First-principles data

The (010) surface of alpha-TiO (C2/m) (6.2 Å film) was studied in PBEsol, where its avg. NN distance rNN equals 1.995 Å, its slab thickness between the outermost nuclei equals 4.612 Å and its minimum interatomic distance equals 1.943 Å.
Within PBE0@PBE, a nanosheet of alpha-germanium(II) sulfide (2 layers thick) is found to have a calculated minimum direct band gap of 2.822 eV. Experimentally, bulk GeS (Pnma) has a smallest direct gap of 1.6 eV (single crystal, room-temperature absorption).
Within SevenNet-l3i5 (machine-learned potential), Al2Sc4InGaN8 (Cmmm) is found to have a V/N of 10.8 Å³ per atom.
Within LDA, a nanosheet of In2TeSe (Cm, #8) (2 layers thick) (remark: doubtful) is found to have an electron affinity χ of 4.52 eV.
PdFe2Ru (P4/mmm, #123) was studied in MACE-MPA-0 (machine-learned potential) (remark: not the ground state), where its single-crystal elastic constant C44 equals 108.2 GPa.
GaAl4P3As2 (Imm2) was studied in PBE, where its ΔEf equals -0.53 eV atom⁻¹.
The (110) surface of MnTe (Fm-3m) (5.9 Å film) was studied in PBEsol (remark: not the ground state), where its density of states N(E) averaged over approximately EF ± 0.2 eV equals 0.793 states/eV per atom, its spin polarization near the Fermi level equals 5.71 % and its maximum site-projected spin moment equals 3.949 Bohr magnetons.
Within PBE, Ga8P7N (Fm-3m, #225) (remark: doubtful: the cell and its end members may not have kept one structure) is found to have an energy of mixing ΔE_mix (reference states: GaN and GaP, both in space group Fm-3m) of 85.85 meV per atom.
MgHg2Te3 (I-4m2) was studied in SevenNet-l3i5 (machine-learned potential), where its V/N equals 36.3 Å³ per atom.
The (100) facet of D023 zirconium trialuminide (slab thickness = 4.0 Å) was studied in r2SCAN+D3(BJ), where its density of states N(E) averaged over approximately EF ± 0.2 eV equals 0.570 states/eV per atom.
The Ga_Si defect (site 3 of 5) in Sn2Si5Ge7 (Cm, #8) (sublattice concentration 1/15) was studied in PBEsol (remark: doubtful), where its substitution energy equals -0.30 eV.
Within PBE, the Si_Bi defect (site 2 of 2) in FeRuBi2O6 (R3, #146) (sublattice concentration 1/6) (remark: not the ground state; doubtful) is found to have a mean distance between the dopant and its 6 nearest neighbours of 1.880 Å and a ΔV_atom/V_atom of -3.158 %.